Computed values

Calculations on Pt5AlGe (P4/mmm) with DFT-LDA yield a formation enthalpy of -0.58 eV/atom.

With HSE06+D3, we obtain for Hf3PtS2Se6 (P2/m) (uniaxial strain ∥ [010]: +1%) a computed bandgap of 0.88 eV.

Calculations on C5H12Cl2N4OZn (P-1) (at p = 1.5 GPa) with rVV10 (remark: doubtful: two programs disagree under rVV10) yield an electron effective mass m* of 2.94 m_e.

With v2-sregTM, we obtain for Pd4CoIr7 (C2) a density of states N(E) averaged over approximately EF ± 0.4 eV of 1.105 states/eV per atom, a spin polarization P close to the Fermi level of 2.31 % and a max. atomic spin moment ms of 1.921 μ_B.

Calculations on GeBr4 (I-42m) (at 6 GPa) with PBEsol+D3 yield an electron effective mass m* of 0.53 m_e.

Calculations on NaLiGeTeO6 (R3) with HSE06 hybrid DFT yield a computed lowest direct band-gap energy E_dir of 5.392 eV and an orientationally averaged effective hole mass (harmonic average) of 4.578 m_e.

Calculations on CaSF6 (C2/m) with r2SCAN meta-GGA yield a ρ of 2.519 g/cm^3, a mean nearest-neighbor separation of 1.901 Å, a lattice constant b of 5.817 Å, a lattice parameter β (conventional cell) of 124.0 ° and an average distance from the S site to its 6 nearest neighbors of 1.850 Å.

With r2SCAN meta-GGA, we obtain for Ir3Si2 (P-3m1) (biaxially strained by +2% in the (0001) plane) a density of states N(E) averaged over approximately EF ± 0.2 eV of 0.195 states/eV per atom, an E_strain of 12.40 meV per atom and an average in-plane stress (tensile positive) of 7.141 GPa.

Calculations on Fe7GaAl4 (P-3m1) with HLE17 yield a net magnetic moment μ of 1.39 μ_B/atom.

Calculations on MgSbSe3 (R-3) with TM yield an orientationally averaged effective hole mass (harmonic average) of 0.973 m_e.

Calculations on ScNbO4 (Cmmm) (+1.6% uniaxial strain along [100], other dimensions held) with GW (G0W0@r2SCAN) yield a computed lowest direct band-gap energy E_dir of 3.646 eV. As measured, ScNbO4 (P2/c) has an optical gap of 4.8 eV (from a fit with excitons, not a Tauc plot, at room temperature, by diffuse reflectance, on a powder).

With r2SCAN+D3(BJ), we obtain for osmium tetrachloride (OsCl4) (Cmmm) (biaxially strained by +1% in the (001) plane) a computed bandgap of 0.98 eV.

Calculations on perovskite-type rubidium tantalate with HSE06 hybrid DFT yield a computed bandgap of 3.47 eV.

With HSE06 hybrid DFT, we obtain for ordered Ga0.6Al0.4P0.8As0.2 (R3m) (biaxially strained by +1% in the (0001) plane) a unit cell dimension a of 3.933 Å, a lattice parameter c of 47.49 Å, a ρ of 3.618 g/cm^3, a mean nearest-neighbor separation of 2.378 Å, a d_min(Ga–first shell) of 2.369 Å and a longest Ga–neighbour distance in the first coordination sphere of 2.456 Å.

Calculations on VWB2 (Amm2) with PET-OMat-S (machine-learned potential) yield a formation enthalpy of -0.65 eV/atom.

Calculations on Os2PO5 (I4_1/amd) with GGA-PBEsol yield a computed bandgap of 0.00 eV.

With GGA-PBEsol, we obtain for Hg2Ge2SeS (P21/m) an average volume per atom of 23.7 Å^3/atom.

With HSE06 hybrid DFT, we obtain for ordered Mg0.5Zn0.5Ge0.5Si0.5As2 (I-4) (uniaxial strain ∥ [110]: +1.2%) an average lateral strain of -0.334 %.

Calculations on Ru7Al3 (C2/m) (at p = 2 GPa) with GGA-PBEsol yield a density of states N(E) averaged over approximately EF ± 0.2 eV of 0.770 states/eV per atom.

Calculations on W8Pt (I4/mmm) with SevenNet-l3i5 (machine-learned potential) yield a lowest q = 0 optical phonon frequency ν_opt (minus sign if imaginary) of 72.55 cm^-1.

With B3LYP, we obtain for silicon dioxide (SiO2) (P1) a computed bandgap of 7.82 eV. Measurements on SiO2 (quartz, P3121) find a band gap of 9.0 eV (approximate).

With rev-vdW-DF2, we obtain for ordered Zr1.5Ti0.5NbGe2 (Amm2) (remark: doubtful: it includes the strain energy of another functional's geometry) a formation enthalpy of -0.67 eV/atom.

With PET-OMat-S (machine-learned potential), we obtain for Ni2AgCu3 (P4/mmm) an average volume per atom of 12.4 Å^3/atom.

Calculations on VPt (P4/nmm) (constrained to the VNi lattice) with r2SCAN meta-GGA yield a density of states N(E) averaged over approximately EF ± 0.2 eV of 0.679 states/eV per atom and a Fermi-surface average of vF of 3.803 10⁵ m/s.